| crystal | space group | experiment | functional | remark | atomic volume [Å³ per atom] |
|---|---|---|---|---|---|
| orthorhombic AlGaH6 (aluminum gallium hydride) | Imma | - | r²SCAN | - | 12 |
| trigonal MgZnO2 (magnesium zinc oxide) | P3m1 | - | r²SCAN | - | 12 |
| tetragonal titanium dioxide (TiO2) | P42/nmc | TiO2 (P42/mnm): volume = 10.39 Å³/atom (diffraction) | PBEsol+U | - | 10 |
| tetragonal Mg5CdPb6O12 (magnesium cadmium lead oxide) | I4mm | - | rVV10 | - | 18 |
| cubic Cs3RbH4 (cesium rubidium hydride) | Pm-3m | - | GGA-PBEsol | - | 30 |
| cristobalite-type boron arsenate | - | volume = 11.26 Å³/atom (diffraction) | GGA-PBE | - | 12 |
| hexagonal Hf3Rh3Si2Ge | P-6 | - | GGA-PBE | - | 16 |
| Zr4C3N | Pm-3m | - | PW91 | - | 13 |
| ferroelectric lithium niobate | - | volume = 10.62 Å³/atom (293 K, diffraction) | MACE-MPA-0 (machine-learned potential) | - | 11 |
| rutile germanium dioxide | P42/mnm | volume = 9.23 Å³/atom (diffraction) | r²SCAN | - | 9 |
| cubic Zr3TiCo4Sb4 (zirconium titanium cobalt antimonide) | P-43m | - | GGA-PBEsol | - | 18 |
| monoclinic PbGeSi4N8 | Pm | - | PET-MAD-S 1.6 (machine-learned potential) | - | 12 |
| trigonal ZrV2O6H2 | P-3m1 | - | MACE-MPA-0+D3(BJ) (machine-learned potential) | doubtful: it relaxed to a cell whose proportions differ from the given one's by over 8% | 17 |
| InGaSc2O6 | R3 | - | GGA-PBE | - | 12 |
| monoclinic GeC2Si7 | Cm | - | PET-OMAD-S (machine-learned potential) | - | 16 |
| tetragonal MnCoFe5Ni intermetallic | P4/mmm | - | MEAM (force field) | - | 12 |
| monoclinic Cd5STe4 | Cm | - | PET-OMAD-S (machine-learned potential) | - | 32 |
| cubic Rb8SeS3 | Pm-3m | - | GGA-PBE | - | 41 |
| monoclinic BiSb3S6 | Cm | - | rev-vdW-DF2 | - | 25 |
| tetragonal Mg4ZnO5 (magnesium zinc oxide) | I4/mmm | - | rigid-ion Morse (force field) | - | 9 |
| triclinic Hf4AgZnAl4Ga2 | P-1 | - | GGA-PBE | - | 17 |
| orthorhombic Al3As2P | Cmc21 | - | SevenNet-l3i5 (machine-learned potential) | - | 22 |
| ZrTiSi2 | Pmn21 | - | PET-MAD-S 1.6 (machine-learned potential) | - | 16 |
| monoclinic Cd2Hg2SSe3 | Pm | - | MACE-MPA-0 (machine-learned potential) | - | 30 |